We ran r²SCAN on Heusler AlCu2Zr (No. 225) and found that its V/N is 14.9 Å3/atom.

When AgCs2SbCl6 double perovskite (No. 225) (at 2 GPa) is calculated with PBEsol, the V/N is 27.9 Å3/atom. In experiments on AgCs2SbCl6 (Fm-3m) at ambient pressure, the volume is 30.32 Å³/atom (213 K, diffraction).

We ran optB88-vdW on Ta (Im-3m) (+1% biaxial strain in the (001) plane) and found that its V/N is 18.3 Å3/atom. When unstrained Ta (Im-3m) is measured, the volume is 18.01 Å³/atom (diffraction).

We ran EAM (force field) on AlAg (P4/nmm) and found that its V/N is 16.7 Å3/atom. Experiment gives AlAg (R-3m) a volume of 17.18 Å³/atom (diffraction).

We ran LDA on HfIr3 (Pm-3m) (+2.4% biaxial strain in the (001) plane) and found that its V/N is 15.2 Å3/atom. Measurements on unstrained HfIr3 (Pm-3m) find a volume of 15.23 Å³/atom (diffraction).

We ran PBEsol on TaP (No. 109) and found that its V/N is 15.5 Å3/atom.

When α-AlF3 (R-3c) is calculated with PBEsol+D3(BJ), the V/N is 10.1 Å3/atom. In experiments on AlF3 (R-3c), the volume is 10.92 Å³/atom (diffraction).

When CdO (No. 225) is calculated with LDA, the V/N is 12.6 Å3/atom. Experimentally, CdO (Fm-3m) has a volume of 12.94 Å³/atom (diffraction).

We ran EAM (force field) on body-centered cubic Nb (at 1.5 GPa) and found that its V/N is 17.9 Å3/atom. When Nb (Im-3m) at ambient pressure is measured, the volume is 18.56 Å³/atom (diffraction).

We ran r²SCAN on Mg3Sb2 (P-3m1) (-1% uniaxial strain along [11-20]) and found that its V/N is 26.1 Å3/atom. When unstrained Mg3Sb2 (P-3m1) is measured, the volume is 26.18 Å³/atom (diffraction).

When NiAs-type MgSe (No. 194) is calculated with PBEsol, the V/N is 20.3 Å3/atom.

We ran PBEsol on GeSi3 (P3m1) (-1.6% biaxial strain in the (0001) plane) and found that its V/N is 20.2 Å3/atom.

We ran PBE on WTa2CN2 (No. 156) and found that its V/N is 10.9 Å3/atom.

We ran PET-OMAD-S (machine-learned potential) on PbAlGeH (P3m1) and found that its V/N is 18.7 Å3/atom.

When SiO2 (Cc) is calculated with PBE, the V/N is 15.5 Å3/atom. In experiments on it, the volume is 14.74 Å³/atom (diffraction).

We ran PBEsol on L12 Ni3Si and found that its V/N is 10.4 Å3/atom.

We ran r²SCAN on Mo3NbN4 (No. 187) and found that its V/N is 10.2 Å3/atom.

When NbTaC (No. 164) (2/2 SL) is calculated with r²SCAN, the V/N is 14.0 Å3/atom.

When CaLi2GeO4 (No. 121) is calculated with rigid-ion Morse (force field), the V/N is 11.0 Å3/atom. When it is measured, the volume is 10.89 Å³/atom (diffraction).

We ran PBEsol on cubic perovskite MgKH3 (uniaxial strain ∥ [111]: -1.5%) and found that its V/N is 12.4 Å3/atom. In the lab, unstrained MgKH3 (Pm-3m) shows a volume of 13.04 Å³/atom (diffraction).

We ran GFN1-xTB (tight binding) on hexagonal-diamond Ge (P63/mmc) (started as lonsdaleite) and found that its V/N is 24.3 Å3/atom. Measurements on Ge (Fd-3m) find a volume of 22.63 Å³/atom (diffraction).

We ran r²SCAN on CoVSi (No. 216) and found that its V/N is 13.0 Å3/atom. When CoVSi (Pnma) is measured, the volume is 12.23 Å³/atom (293 K, diffraction).

We ran PBEsol on AuPdIn (F-43m) and found that its V/N is 20.3 Å3/atom.

When MgNiAs (F-43m) is calculated with PBEsol, the V/N is 15.6 Å3/atom.

We ran PBE on wurtzite ZnS (No. 186) and found that its V/N is 20.2 Å3/atom. Measurements on ZnS (P63mc) find a volume of 19.81 Å³/atom (diffraction).

We ran PET-OMAD-S (machine-learned potential) on NaN3 (R-3m) (at 10 GPa) and found that its V/N is 11.3 Å3/atom.

We ran PET-OMAD-S (machine-learned potential) on Ga3Sr3SiGe2H3 (No. 146) and found that its V/N is 18.4 Å3/atom.

When AuIn2 (Fm-3m) is calculated with WC, the V/N is 23.8 Å3/atom. Experimentally, it has a volume of 22.91 Å³/atom (diffraction).

When Ga (No. 64) (at 10 GPa) is calculated with PBEsol, the V/N is 16.9 Å3/atom. In the lab, Ga (Cmce) at ambient pressure shows a volume of 19.47 Å³/atom (diffraction).

When Al2GaN3 (No. 119) is calculated with PBEsol, the V/N is 10.8 Å3/atom.

We ran PET-OMat-S (machine-learned potential) on hexagonal NiS and found that its V/N is 13.3 Å3/atom. In experiments on it, the volume is 13.60 Å³/atom (diffraction).

When VTa (No. 221) is calculated with PBE, the V/N is 16.0 Å3/atom.